Calculated properties

monoclinic Ni3PtSi4 (Pm), +1.5% uniaxial strain along [010] by DFT (PBE) => calculated energy gap 0.0 eV
SnGe3S4 (Pm) by DFT (PBE) => mh* (harmonic average over directions) 0.442 m_0
hexagonal AlTi6SiC4 (P-6m2), +2% biaxial strain in the (0001) plane by DFT (PBEsol) (remark: doubtful: the average over energy may be far from the value at the Fermi level itself, and can even change the other way) => DOS within ~0.4 eV of EF 0.313 states/eV per atom
orthorhombic Ru2TiSr3O9 (Cmmm), +2.25% uniaxial strain along [100] by SevenNet-0 (machine-learned potential) => strain energy 3.247 meV/atom, tension-positive uniaxial stress 3.690 GPa
GeBiSbTe4, two-dimensional crystal by DFT (PBE) (remark: doubtful) => electron affinity χ 4.9 eV
monoclinic Al2In5N7 (C2), +1.6% biaxial strain in the (001) plane, other dimensions held by GFN1-xTB (tight binding) => strain energy 4.483 meV/atom, mean biaxial stress (tension positive) 2.744 GPa
Ga3P2Sb (P3m1) by r2SCAN meta-GGA => calculated direct gap Eg,dir 0.194 eV [observed: Ga3P2Sb (alloy, F-43m): band gap 1.65 eV (film)]
trigonal Ge3C (P3m1), -0.8% biaxial strain in the (0001) plane by r2SCAN meta-GGA => mean atomic volume 17 Å³ per atom